- InSe [R-3m]: r2SCAN+rVV10 density 5.44 g/cm³, energy above competing phases -38 meV/atom, cohesive energy 3.32 eV/atom; vs experiment: InSe (phase not stated): density = 5.55 g/cm³
- Ta2Ti [P42/mnm]: r2SCAN volume 18 Å³/atom
- ZnNi8Hf2P [Pmmm]: PBEsol bulk modulus 203 GPa
- Hf9Zn8N18 [P3m1]: r2SCAN net moment 0.0 μB/atom
- orthorhombic Bi2Se3 [Pnma]: r2SCAN+rVV10 density 7.23 g/cm³, energy above competing phases 11 meV/atom, cohesive energy 3.07 eV/atom; vs experiment: Bi2Se3 (R-3m): density = 7.7 g/cm³ (293 K), cohesive energy = 2.62 eV per atom (heats of formation)
- Ta7N9 [P321]: r2SCAN energy of formation -1.3 eV/atom
- (001) B2TeO6 surface [P21/c]: r2SCAN+D4 surface energy 1.2 J/m2
- AlPtCa [Pnma], elements: metals: r2SCAN energy of the cheapest swap of two unlike atoms 1.58 eV
- V4NbPa3ThSi3O28 [P1], element: O: r2SCAN energy of a vacancy of O in a face 3.32 eV
- Cd2Sb2AsI [C2/c]: r2SCAN+rVV10 energy of formation -0.2 eV/atom
- W6VO12 [R-3]: r2SCAN volume 12 Å³/atom
- V4ZrO12 [R-3]: r2SCAN+U density 2.92 g/cm³, energy above competing phases 27 meV/atom
- GaPtMg2 [Fm-3m]: r2SCAN computed band gap 0.0 eV
- CrMgO4 [P63mc]: HSE06 computed least direct gap 3.92 eV
- ordered Mg0.5Cd0.5Se [P-4m2]: HSE06+D3 computed least direct gap 2.59 eV, computed band gap with spin-orbit coupling 2.46 eV, density 4.63 g/cm³, energy above competing phases 48 meV/atom
- TaCs3Te4 [Pnma]: r2SCAN+rVV10 shear modulus 6 GPa, Young's modulus 15 GPa
- AlRuCoSi [P4mm]: r2SCAN volume 12 Å³/atom
- alpha-Mg3Sb2: r2SCAN bulk modulus 46 GPa; vs experiment: bulk modulus = 36.4 GPa (resonant ultrasound spectroscopy)
- Al8CO4N4 [P1]: HSE06 computed least direct gap 4.90 eV
- In2Be15Mg7Te24 [P1]: HSEsol computed band gap 1.0 eV
- Au14Ni27Ge10 [P-3]: r2SCAN (remark: the magnetic order is undecided) net moment 0.0 μB/atom
- (11-20) GaNi3Mn2 surface [P63/mmc]: r2SCAN work function 4.0 eV
- PtSbI [P-1]: r2SCAN+rVV10 shear modulus 20 GPa, Young's modulus 50 GPa
- Zr6AlSn [P-6m2]: r2SCAN energy of formation -0.3 eV/atom
- GeSeS [Pc]: r2SCAN+D4 density 3.84 g/cm³, energy above competing phases 15 meV/atom; vs experiment: GeSeS (β): density = 3.6 g/cm³ (after shock compression)
- LaAg3Se3 [R-3]: HSE06 computed band gap 1.8 eV
- (001) H12O3Cd3Cl4I6F2 surface [Cm]: r2SCAN semilocal ionisation energy 6.41 eV, semilocal electron affinity 3.82 eV
- Pt2CuAl [I4/mmm]: r2SCAN+rVV10 net moment 0.0 μB/atom
- PbCl2-type EuF2: Slack's formula on r2SCAN's elastic constants lattice thermal conductivity at 300 K by Slack's formula 1.3 W/(m K)
- half-Heusler ZnLiAs: r2SCAN+rVV10 energy of formation -0.6 eV/atom
- Fe3Nb3Si2 [R-3m]: r2SCAN mean energy of a set of vacancies 2.01 eV
- Heusler MnCo2Sb, transition: Curie: r2SCAN linear response, Monte Carlo Curie temperature by linear response 1304 K